Y2AuIn (space group P4/mmm) by AM05 => cell volume per atom 24.1 A^3/atom
Ba2Ru2RhAuB4 (space group No. 21) by PBEsol => B0 98 GPa
Hf5Mo (space group No. 65), lattice parameters set to Ta5Mo values by PET-MAD-S 1.6 (machine-learned potential) => frequency of the lowest Γ-point optical mode (negative values denote imaginary frequencies) 62.12 1/cm
CaIr2BP (space group I4mm) by optB86b-vdW => DOS near EF (about ±0.2 eV) 0.269 states/eV per atom
MgHg3RhNi (space group C2/m) by PBEsol => mean Mg–neighbor distance (4 nearest neighbors) 2.668 angstrom, mean Hg–neighbor distance (4 nearest neighbors) 2.682 angstrom
Zn5NiO6 (space group No. 12), +3% [100]/[010] shear strain by PET-OMat-S (machine-learned potential) => frequency of the lowest Γ-point optical mode (negative values denote imaginary frequencies) 120.5 1/cm
Zr2RuIn (space group No. 123), under an applied pressure of 16 GPa by r2SCAN (remark: without LO-TO splitting) => highest-frequency Γ mode without LO–TO splitting 235 1/cm
HfPd2Mn (space group I4/mmm) by PET-OMat-S (machine-learned potential) => frequency of the lowest Γ-point optical mode (negative values denote imaginary frequencies) 116.7 1/cm
paramontroseite vanadium dioxide by PBEsol => cell volume per atom 10.4 A^3/atom; vs measured: volume = 11.21 Å³/atom (diffraction)
MgCd3Se4 (space group No. 215) by r2SCAN => calculated direct band gap 1.569 eV
Ag4Mg2InGa (space group No. 123) by PBEsol => ΔEf -0.18 eV/atom
Fe2Pd3Cu (space group No. 123), lattice parameters set to Fe2Pd3Au values by PBEsol => DOS near EF (about ±0.2 eV) 0.693 states/eV per atom, spin polarisation of the electronic states near the Fermi level -50.55 %, max. atomic spin moment ms 3.059 Bohr magnetons
CaIrSn (space group No. 129), -1.5% (001) biaxial strain by PBEsol => frequency of the lowest Γ-point optical mode (negative values denote imaginary frequencies) 87.10 1/cm
CsLiZnTe2 (space group P3m1) by CAM-B3LYP => calculated direct band gap 4.063 eV
Zn2ScAl3O8 (space group No. 166) by r2SCAN+D3(BJ)-ATM => frequency of the lowest Γ-point optical mode (negative values denote imaginary frequencies) 173.5 1/cm, mean clamped-ion dielectric constant 3.503, static refractive index n(0) averaged over directions 1.872, Δn (ne − no) 0.069
InSn (space group No. 123) by optPBE-vdW => DOS near EF (about ±0.2 eV) 0.544 states/eV per atom, average band velocity magnitude at EF 10.46 10⁵ m/s
Mg3ZnTe4 (space group P-43m), +1.5% biaxial strain in the (111) plane by MS1 => calculated direct band gap 2.190 eV
Sc2Pd2Zn (space group No. 71) by PBEsol => ΔEf -0.74 eV/atom
D019 MoIr3 by r2SCAN => phonon-induced electrical resistivity parallel to the basal plane at room temperature 15.00 uOhm cm, c-axis resistivity due to electron-phonon scattering at room temperature 14.50 uOhm cm, total EPC strength λ 0.405, electron mean free path at room temperature 7.312 nm
Ba2Au (space group No. 225) by HSE06 => calculated band gap 0.00 eV
PtSe (space group R3m), +2% biaxial strain in the (0001) plane by r2SCAN (remark: without LO-TO splitting) => highest-frequency Γ mode without LO–TO splitting 220 1/cm
Y2In (space group No. 194) by GAM => DOS near EF (about ±0.2 eV) 1.293 states/eV per atom
CuAu-ordered copper gallium disulfide, lattice parameters set to CuAlS2 values by HSE06 => calculated band gap 1.85 eV; vs measured: unstrained CuGaS2 (chalcopyrite, I-42d): band gap = 2.38 eV (298 K)
NiZn3 (space group No. 139), lattice parameters set to NiAu3 values by r2SCAN => DOS near EF (about ±0.2 eV) 0.411 states/eV per atom, average band velocity magnitude at EF 7.784 10⁵ m/s, max. atomic spin moment ms 0.000 Bohr magnetons, isotropically averaged Drude plasma energy 6.751 eV, ħω_p,ab 6.893 eV, ħω_p,c 6.458 eV
TlCu3O2 (space group No. 3) by MACE-MPA-0 (machine-learned potential) => frequency of the lowest Γ-point optical mode (negative values denote imaginary frequencies) 21.38 1/cm
Ni5GeGa (space group No. 123) by PET-OMat-S (machine-learned potential) => cell volume per atom 12.4 A^3/atom
BaCaCu4Si4 (space group Cmmm), on the lattice of BaCaAu4Si4 by r2SCAN (remark: without LO-TO splitting) => highest-frequency Γ mode without LO–TO splitting 283 1/cm
Ta3S2 (space group No. 139) by r2SCAN+rVV10 => cell parameter a 3.310 angstrom, unit-cell parameter c 15.79 angstrom, density 11.65 g cm⁻³, nearest-neighbor distance averaged over all atoms 2.576 angstrom
Ba3CaBe2N4 (space group No. 38) by PBEsol (remark: doubtful) => mean clamped-ion dielectric constant 6.632, static refractive index n(0) averaged over directions 2.575
CdMgZnSSe2 (space group No. 9), under uniaxial strain of -1.5% in the [010] direction by r2SCAN => longest center-to-vertex distance in the Zn coordination polyhedron 2.472 angstrom, mean transverse strain ε_trans 0.496 %
CsYSTe (space group R3m) by PET-OMat-S (machine-learned potential) => ΔEf -1.61 eV/atom
Ga4AlP2As3 (space group No. 160) by AK13 => hole effective mass (harmonic mean over directions) 0.241 mₑ